crystal	symmetry	system	functional	remark	result	measured
monoclinic LaScTaNbO8	No. 5	-	MACE-MPA-0 (machine-learned potential)	-	v_t (polycrystal) 2.253 km/s; Θ_D (elastic) 324.4 K	-
KNa2AsO4	I-42m	(100) surface, 5.7 Å film	DFT (PBEsol)	-	E_surf 0.5 J/m2	-
hexagonal Ga2AlN3	No. 186	Ga-site Si (Si_Ga) (site 2 of 2), 1 in 16	DFT (PBEsol)	-	a 3.158 Å; lattice constant c 15.38 Å; mean dopant–neighbour distance over the 4 closest atoms 1.788 Å; per-atom volume change ΔV/V_0 -0.035 %	-
HfSiO4	Cmmm	-	SCAN	-	directional harmonic mean hole mass ⟨1/m_h*⟩⁻¹ 1.725 m_0	-
orthorhombic ordered W0.5Mo0.5(010) slab	No. 65	8.9 Å film	SevenNet-0 (machine-learned potential)	-	E_surf 3.0 J/m2	-
monoclinic NbMoS4	No. 8	sheet, 3 layers	PBE+D3(BJ)	-	electronic DOS in a window of about ±0.2 eV centered on the Fermi energy 0.496 states/eV per atom	-
wurtzite Si0.5Ge0.5	-	-	HSE06@PBE	-	computed electronic band gap 1.0 eV	Si0.5Ge0.5 (alloy, amorphous): optical gap = 1.45 eV (film, hydrogenated a-Si,Ge:H, about 50 at.% Ge, glow discharge, Tauc plot)
orthorhombic ordered Zr0.5Ti0.5O2(100) slab	No. 51	9.7 Å film	r2SCAN0	-	computed electronic band gap 4.9 eV	bulk Zr0.5Ti0.5O2 (alloy, Pbcn): band gap = 3.65 eV (diffuse reflectance at room temperature)
rhombohedral CrF3	No. 167	-	DFT (PBEsol)	-	a 4.931 Å; lattice constant c 13.20 Å	a = 4.989, c = 13.219 Å (VF3 type)
Cu	-	-	DFT (PBE)	-	electronic DOS in a window of about ±0.4 eV centered on the Fermi energy 0.334 states/eV per atom; Hill shear modulus 51.38 GPa; Hill-averaged Young's modulus 137.3 GPa; elastic constant C11 176.2 GPa; elastic constant C12 121.3 GPa; elastic constant C44 78.09 GPa	shear modulus = 46 GPa (fcc), Young's modulus = 117 GPa (hard temper), C11 = 168.3 GPa (single crystal, 298 K), C12 = 121.4 GPa (fcc), C44 = 75.4 GPa (fcc)
tetragonal CuAlTe2(110) slab	No. 122	4.2 Å film	DFT (PBE)	doubtful: it includes the strain energy of another functional's geometry	E_surf 0.3 J/m2	-
cubic CoTi	No. 221	-	DFT (r2SCAN)	-	electronic DOS in a window of about ±0.4 eV centered on the Fermi energy 0.625 states/eV per atom; spin polarization P close to the Fermi level 63.67 %; Hill shear modulus 87.79 GPa; Hill-averaged Young's modulus 222.7 GPa; elastic constant C11 275.2 GPa; elastic constant C12 102.8 GPa	shear modulus = 54 GPa, Young's modulus = 143 GPa, C11 = 203 GPa (rectangular parallelepiped resonance), C12 = 129 GPa (rectangular parallelepiped resonance)
orthorhombic ordered Ga0.6Al0.4As0.2Sb0.8	No. 44	-	DFT (PBEsol)	-	lowest zone-centre optic mode frequency (negative when imaginary) 44.23 cm⁻¹	-
hcp Zn(0001) slab	No. 194	16.2 Å film	revPBE	doubtful: it includes the strain energy of another functional's geometry	E_surf 0.1 J/m2	surface energy = 0.575 J/m² (hcp, single crystal, (0001) face, cleavage)
CsI	Fm-3m	(001) surface, 11.7 Å film	DFT (LDA)	-	E_surf 0.1 J/m2	-
Zr3TaAl2C2	P3m1	O substituting for C (next to 6 Zr), 1 in 8	DFT (PBEsol)	-	electronic DOS in a window of about ±0.4 eV centered on the Fermi energy 0.364 states/eV per atom	-
orthorhombic ordered Pt5InAs0.5P0.5	No. 47	-	optB88-vdW	-	electronic DOS in a window of about ±0.4 eV centered on the Fermi energy 0.225 states/eV per atom	-
ZnAl2O4 spinel	No. 227	neutral Li interstitial defect (Li_i), 28-atom cell	DFT (LDA)	-	maximum host-atom displacement 0.299 Å	-
hexagonal NbMoSe4	No. 187	Se-site Sb (Sb_Se) (next to 3 Mo), 25% Sb	rev-vdW-DF2	-	electronic DOS in a window of about ±0.4 eV centered on the Fermi energy 0.763 states/eV per atom	-
rhombohedral TiNbCN	No. 160	Ti-site Mo (Mo_Ti), 1 in 7	SevenNet-0 (machine-learned potential)	-	substitution energy E_sub 2.6 eV	-
monoclinic ordered BiSbSe1.5Te1.5	No. 12	sheet, 1 layer	r2SCAN+D4	-	computed electronic band gap 1.0 eV	-
orthorhombic Ba2TiNbO6	No. 65	O-site P (P_O) (next to 2 Ti), 1 in 18	r2SCAN+D3(BJ)	-	electronic DOS in a window of about ±0.4 eV centered on the Fermi energy 0.186 states/eV per atom	-
trigonal MoSi4C5	No. 156	neutral Si vacancy defect (v_Si) (site 4 of 4), 40-atom cell	DFT (PBEsol)	doubtful: the average over energy may be far from the value at the Fermi level itself, and can even change the other way	electronic DOS in a window of about ±0.4 eV centered on the Fermi energy 0.214 states/eV per atom	-
AlAs(110) slab	-	8.1 Å film	HSE06@PBE	-	computed minimum vertical band gap 2.338 eV	bulk AlAs (F-43m): smallest direct gap = 3.01 eV (300 K)